We ran PBE+D3(BJ) on a two-dimensional (2D) nanosheet of NiSePS2 (C2) (1 layer) and found that its energy of formation is -0.19 eV per atom.
We ran PBE on Sc3CuRu2 (P-3m1) and found that its energy of formation is -0.49 eV per atom.
We ran PBE on alpha-cristobalite-like CO2 (P41212) and found that its energy of formation is -0.83 eV per atom.
When W2MoS3Se3 (Cm) is calculated with MACE-MPA-0+D3(BJ) (machine-learned potential), the energy of formation is -0.78 eV per atom.
When Y2O3 (Pbcn) is calculated with r²SCAN+D3(BJ), the energy of formation is -3.87 eV per atom. As measured, Y2O3 (cubic, Ia-3) has a formation enthalpy of -3.95 eV/atom (298 K).
We ran MACE-MPA-0+D3(BJ) (machine-learned potential) on SrSi2 (P4132) and found that its energy of formation is -0.42 eV per atom. In the lab, SrSi2 (I41/amd) shows a formation enthalpy of -120.9 kJ/mol (298 K, Knudsen effusion mass spectrometry and weight loss).
We ran optB86b-vdW on delta-WN (remark: doubtful: it includes the strain energy of another functional's geometry) and found that its energy of formation is -0.30 eV per atom. Measurements on it find a formation enthalpy of -24.5 kJ/mol (δ, WC-type, 298 K).
We ran PBE+D3 on AgPTe3 (C2/m) (remark: doubtful: it relaxed to a cell whose proportions differ from the given one's by over 8%) and found that its energy of formation is 0.08 eV per atom.
When HfGeSnSiO8 (I-4m2) is calculated with r2SCAN, the energy of formation is -2.40 eV per atom.
When ReFe3 (P63/mmc) is calculated with LDA (remark: doubtful: it includes the strain energy of another functional's geometry), the energy of formation is -0.17 eV per atom.
We ran PET-OMAD-S (machine-learned potential) on Mg2Hg2S3Se (R3m) and found that its energy of formation is -0.76 eV per atom.
When Zn2Cd6S3Se5 (Cm) is calculated with PBE, the energy of formation is -0.64 eV per atom.